First-principles data

beta-LiAl (space group Fd-3m) by r2SCAN+D3 → lattice constant a 6.288 Å; vs expt.: a = 6.376 Å
orthorhombic WTe2 by PBE+D3 → volume 24.8 Å³/atom
hexagonal Ni2P by optB86b-vdW → volume 11.0 Å³/atom; vs expt.: volume = 11.17 Å³/atom (diffraction)
orthorhombic perovskite ScAlO3 by revPBE → lattice constant a 5.281 Å, lattice constant b 7.364 Å, lattice constant c 4.997 Å; vs expt.: a = 5.231, b = 7.2, c = 4.936 Å (293 K, diffraction, on the paper's own axes)
MgNi3C (space group Pm-3m) by HSE06 hybrid DFT → volume 10.8 Å³/atom
FeB-type MnB by revPBE+D3 → volume 8.1 Å³/atom; vs expt.: volume = 8.58 Å³/atom (diffraction)
α-ZnMoO4 by DFT (PBE) → volume 15.2 Å³/atom; vs expt.: volume = 14.27 Å³/atom (diffraction)
B1 PbSe by DFT-LDA → energy of formation -0.52 eV/atom; vs expt.: formation enthalpy = -23.8 kcal/mol (NaCl type, 298 K)
perovskite KZnF3 by PBE0 → elastic constant C33 132 GPa, elastic constant C44 35.9 GPa, elastic constant C66 35.9 GPa; vs expt.: C44 = 38.1 GPa
LiCrGe2O6 (space group P2_1/c, monoclinic) by r2SCANh → calculated least direct gap 4.24 eV
tetragonal PtS, on the r2SCAN structure by RPA → energy of formation -0.43 eV/atom; vs expt.: formation enthalpy = -82.4 kJ/mol (cooperite, 298.15 K)
B6P (space group R-3m, rhombohedral), on the r2SCAN structure by LC-ωPBE → calculated band gap 7.76 eV; vs expt.: band gap = 3.3 eV (300 K, indirect)
body-centered cubic K by optB86b-vdW → elastic constant C33 4.3 GPa, elastic constant C44 2.9 GPa, elastic constant C66 2.9 GPa; vs expt.: C44 = 1.9 GPa
tetragonal Ni3P by LAK → energy of formation -0.34 eV/atom; vs expt.: formation enthalpy = -220 kJ/mol
Zn2SiO4 (space group R-3, rhombohedral) by DFT (PBE) → volume 12.9 Å³/atom; vs expt.: volume = 12.52 Å³/atom (diffraction)
K3B6O10Cl (space group R3m, rhombohedral) by HSEsol → lattice constant a 10.004 Å, lattice constant c 8.852 Å; vs expt.: a = 10.075, c = 8.864 Å (296 K, diffraction)